Simulation summary

Cr3Mo3Sn2 in R-3 was studied in GGA-PBEsol, where its average volume per atom equals 14.8 Å³/atom.
In the lab, MgS (Fm-3m) shows a volume of 17.61 Å³/atom (diffraction). Within PET-OMAD-S (machine-learned potential), MgS in P3m1 is found to have an average volume per atom of 22.5 Å³/atom.
MnFeCo3Ni3 in P4mm (+3.6% biaxial strain in the (001) plane) was studied in MEAM (force field), where its E_strained − E_unstrained equals 20.39 meV atom⁻¹ and its direction-averaged in-plane stress σ_ip (positive for tension) equals 7.601 GPa.
Within GGA-PBEsol, Co2NiAl5 in R-3m (pressure: 1.5 GPa) is found to have a relative volume variation of -1.263 %.